DFT results

[DFT (LDA)] Pt₃Au₅ (space group Cmmm, No. 65) (remark: doubtful: it includes the strain energy of another functional's geometry): ΔHf = 0.1 eV/atom
[DFT (r2SCAN)] In₂Se₃ (space group R3̄m, No. 166), at 2 GPa: average volume per atom = 24 Å³ per atom [experiment: In2Se3 (R-3m) at ambient pressure: volume 27.85 Å³/atom (diffraction)]
[DFT (PBEsol)] PdCu₂F₅ (space group C2/m, No. 12): crystallographic density Dx = 4.805 g cm⁻³, average nearest-neighbor distance = 1.886 angstrom, a-axis lattice constant = 6.063 angstrom, b-axis length = 10.18 angstrom, c lattice constant = 4.168 angstrom, lattice angle β of the conventional cell = 118.0 degrees
[rSCAN] Bi₂O₂S (space group Pnnm, No. 58), +1% biaxial strain in the (100) plane: electron effective mass m* = 0.22 m_e
[hybrid DFT (HSE06)] RhPdIn₂ (space group P4/mmm, No. 123), started as P4/mmm (form 1): bulk modulus B = 150 GPa
[DFT (PBEsol)] Ti₄Rh₄As₃P (space group Pm, No. 6): ΔHf = -1.0 eV/atom
[HSE12s] NiAg2CuIn2 (space group P3m1): calculated energy gap = 0.0 eV
[SevenNet-l3i5 (machine-learned potential)] BaNiPdP4 (space group I-4m2), -1% uniaxial strain along [100]: average volume per atom = 19 Å³ per atom
[DFT (PBEsol)] Pd₅ZnBi (space group P4/mmm, No. 123), +3% biaxial strain in the (001) plane, other dimensions held: optical reflectivity at a wavelength of 589 nm = 64.99 %, index of refraction at 589 nm = 2.406, 589 nm extinction coefficient = 3.986, index of refraction at 193 nm = 1.131, 193 nm extinction coefficient = 1.560
[LAK] Y₆Sc₂O (space group Fm3̄m, No. 225): average volume per atom = 29 Å³ per atom
[hybrid DFT (HSE06)] CsGeTaS₅ (space group P1̄, No. 2): calculated smallest direct gap = 1.852 eV
[r2SCAN+rVV10] C₆H₃Cl₃ (space group C2/c, No. 15): hole effective mass mh* harmonically averaged over directions = 1.889 m_e
[DFT (PBEsol)] Ag4Cd2Si2SeSTe6 (space group P1): a-axis lattice constant = 7.451 angstrom, b-axis length = 7.451 angstrom, c lattice constant = 8.649 angstrom, crystallographic density Dx = 5.780 g cm⁻³, average nearest-neighbor distance = 2.485 angstrom
[hybrid DFT (HSE06)] NbAu (space group P4/mmm): ΔHf = -0.1 eV/atom
[HSE06+BSE] GaSH (space group Amm2, No. 38): lowest direct exciton binding energy = 0.666 eV, photon energy of the first optically allowed exciton resonance = 3.359 eV, refractive index at 589 nm including excitonic effects = 2.360
[DD-RSH-CAM] Mg₃SnSi₂O₈ (space group C2/m, No. 12), +2% biaxial strain in the (100) plane: calculated energy gap = 4.4 eV